tantalum diarsenide (I4/mmm, No. 139), on the lattice of WAs2 by LDA (VWN)+SOC → average DOS within approximately ±0.2 eV of the Fermi level 0.706 states/eV per atom
Fe4Co3Ni (P4/mmm, No. 123) by LDA → average DOS within approximately ±0.2 eV of the Fermi level 1.111 states/eV per atom, spin polarisation of the electronic states near the Fermi level -73.37 %, highest spin moment of any atom 2.630 μB
BST50 (Fm-3m, No. 225) by PBE → unit cell dimension a 7.969 Å, calculated density 5.469 g/cc, average nearest-neighbor distance 2.157 Å
MgInAlO4 (Imma, No. 74), -2% uniaxial strain along [001] by PBEsol → atomic volume 11.1 Å³ per atom
tetragonal perovskite BTO, +1.5% biaxial strain in the (001) plane by LDA → average high-frequency dielectric constant 6.476, static refractive index n(0) averaged over directions 2.545, signed birefringence (n_ε − n_ω) -0.078; vs experiment: unstrained BaTiO3 (perovskite, P4mm): refractive index 2.4; unstrained BaTiO3 (tetragonal perovskite, P4mm): electronic permittivity 5.3 (single crystal, ellipsometry); unstrained BaTiO3 (tetragonal, P4mm): size of the birefringence 0.072 (single crystal, at 546.1 nm)
Co3ZnF8 (P2/m, No. 10) by WC → highest spin moment of any atom 2.622 μB
Ga2GeSiO7 (Cm, No. 8) by PBE → atomic volume 11.5 Å³ per atom
CuPt-ordered In0.5Ga0.5Sb (R3m, No. 160) by PBEsol → calculated density 5.659 g/cc, average nearest-neighbor distance 2.691 Å